r2SCAN+rVV10 predicts that cubic MnRh₂Ga (space group Fm-3m) (uniaxial strain ∥ [001]: -1.5%) has a net spin moment of 1.08 μ_B/atom. GGA-PBEsol gives hexagonal Hf₄AgZnN₂ (space group P-6m2) a softest optical mode frequency at q = 0 (negative if unstable) of 38.27 1/cm. r²SCAN predicts that Cu2TlGaSe4 (space group I-4) has an isotropic aggregate VS of 1.980 km s⁻¹ and a Debye temperature from elastic constants of 229.8 K. OFR2 gives tetragonal CuCd₂GaSe₄ (space group I-4) a formation energy per atom of -0.58 eV/atom. rVV10 gives HP1-SiS2 (space group P21/c) (at 4 GPa) (remark: without LO-TO splitting) an ω_max(Γ) of 581 1/cm. When SiS2 (bulk chain structure of edge-sharing tetrahedra, Ibam) at ambient pressure is measured, the highest zone-centre phonon is 630 cm⁻¹ (Raman). TASK gives AgCu2SbTe4 (space group I-42m) (at 2 GPa) an electronic density of states near the Fermi level (within about 0.2 eV) of 0.108 states/eV per atom. GGA-PBEsol gives trigonal GaB₂NSb₂ (space group P3m1) a second-order elastic constant C33 of 246.3 GPa, a second-order elastic constant C44 of 56.79 GPa, a Poisson's ratio νH in the Hill approximation of 0.231, a longitudinal wave velocity of the polycrystalline aggregate of 5.689 km s⁻¹, an isotropic aggregate VS of 3.364 km s⁻¹ and a Debye temperature from elastic constants of 439.9 K. HSE predicts that rhombohedral ordered In₀.₈Ga₀.₂N (space group R3m) has a calculated minimum direct band gap of 0.706 eV and a hole effective mass mh* harmonically averaged over directions of 0.194 m_0. Experiment gives In0.8Ga0.2N (alloy, P63mc) a band gap of 0.98 eV (film, 10 K, photoluminescence). PET-MAD-S 1.6+D3(BJ) (machine-learned potential) gives monoclinic ordered Sr₀.₇₅Ca₀.₂₅Se₂ (space group P2) (uniaxially strained by +2.4% along [001], zero transverse strain) a softest optical mode frequency at q = 0 (negative if unstable) of 48.68 1/cm. LC-ωPBE predicts that tetragonal ordered Sr₀.₅Ca₀.₅HfN₂ (space group P4mm) (+1.6% equibiaxial strain in (001), other strain components zero) has a calculated minimum direct band gap of 7.676 eV. HSE predicts that Rh (space group P63/mmc) (+1% biaxial strain in the (0001) plane) has a calculated energy band gap of 0.00 eV. When unstrained Rh (Fm-3m) is measured, the band gap is 0 eV (a metal, no gap). HSE predicts that trigonal ordered Sn₀.₅Ge₀.₅Pb₃ (space group P3m1) has a calculated energy band gap of 0.00 eV.